Calculated properties

[PBEsol] MnGa2Al6 (P-62m) (remark: without LO-TO splitting): highest Γ-point phonon frequency = 329 cm⁻¹
[LDA] TiSiO4 (Cmmm) (remark: without LO-TO splitting): highest Γ-point phonon frequency = 869 cm⁻¹
[MACE-MPA-0 (machine-learned potential)] CdScBi (P4/nmm) (remark: without LO-TO splitting): highest Γ-point phonon frequency = 184 cm⁻¹
[PBEsol] Mo5Ni (C2/m) (remark: without LO-TO splitting): highest Γ-point phonon frequency = 251 cm⁻¹
[PBEsol] marcasite FeS2 (remark: without LO-TO splitting): highest Γ-point phonon frequency = 482 cm⁻¹; vs observed: highest zone-centre phonon = 455 cm⁻¹ (Raman scattering)
[SevenNet-l3i5 (machine-learned potential)] WCo2Ni (I-4m2) (remark: without LO-TO splitting): highest Γ-point phonon frequency = 272 cm⁻¹
[MACE-MPA-0 (machine-learned potential)] MoFe4Au (F-43m) (remark: without LO-TO splitting): highest Γ-point phonon frequency = 251 cm⁻¹
[rVV10] PSnF7 (P-1) (remark: without LO-TO splitting): highest Γ-point phonon frequency = 788 cm⁻¹
[PBEsol] Na2CdSTe (P3m1) (remark: without LO-TO splitting): highest Γ-point phonon frequency = 252 cm⁻¹
[r2SCAN] tetragonal LaOF (remark: without LO-TO splitting): highest Γ-point phonon frequency = 490 cm⁻¹
[PBEsol] La2AgSi (Fm-3m) (remark: without LO-TO splitting): highest Γ-point phonon frequency = 189 cm⁻¹
[GFN1-xTB (tight binding)] Pd7Cu (Fmmm) (remark: without LO-TO splitting): highest Γ-point phonon frequency = 187 cm⁻¹
[PET-MAD-S 1.6+D3(BJ) (machine-learned potential)] C9H5N (P-1) (remark: without LO-TO splitting): highest Γ-point phonon frequency = 3200 cm⁻¹
[PBEsol] monoclinic MgWO4, +1.5% uniaxial deformation along [100] (remark: without LO-TO splitting): highest Γ-point phonon frequency = 896 cm⁻¹; vs observed: unstrained MgWO4 (P2/c): highest zone-centre phonon = 917 cm⁻¹ (Raman spectroscopy)
[EAM (force field)] Ti2AgAl3 (P63/mmc) (remark: doubtful: it relaxed to a cell whose proportions differ from the given one's by over 8%; without LO-TO splitting): highest Γ-point phonon frequency = 403 cm⁻¹
[SevenNet-l3i5+D3(BJ) (machine-learned potential)] C7H9NO6S (P-1), P = 1.5 GPa (remark: without LO-TO splitting): highest Γ-point phonon frequency = 3211 cm⁻¹
[SevenNet-0 (machine-learned potential)] BaSrCo2O6 (P4/mmm), P4/mmm symmetry prior to optimization (remark: without LO-TO splitting): highest Γ-point phonon frequency = 367 cm⁻¹
[MACE-MPA-0 (machine-learned potential)] NaLiTlPO4 (I-4) (remark: without LO-TO splitting): highest Γ-point phonon frequency = 917 cm⁻¹
[PET-OMat-S (machine-learned potential)] ScAl5B2N8 (P3m1) (remark: without LO-TO splitting): highest Γ-point phonon frequency = 1130 cm⁻¹
[MACE-MPA-0 (machine-learned potential)] LiRuPb2O6 (I4/m) (remark: doubtful: it relaxed to a cell whose proportions differ from the given one's by over 8%; without LO-TO splitting): highest Γ-point phonon frequency = 610 cm⁻¹
[LDA] TiMnS8 (P422) (remark: without LO-TO splitting): highest Γ-point phonon frequency = 385 cm⁻¹
[r²SCAN+D3(BJ)] C7H5F2NO (P21), at 4 GPa (remark: without LO-TO splitting): highest Γ-point phonon frequency = 3307 cm⁻¹
[r²SCAN+D3(BJ)] XeF2 (I4/mmm), P = 2 GPa (remark: without LO-TO splitting): highest Γ-point phonon frequency = 495 cm⁻¹
[HSE06] Au2NiSn (P4/mmm) (remark: without LO-TO splitting): highest Γ-point phonon frequency = 156 cm⁻¹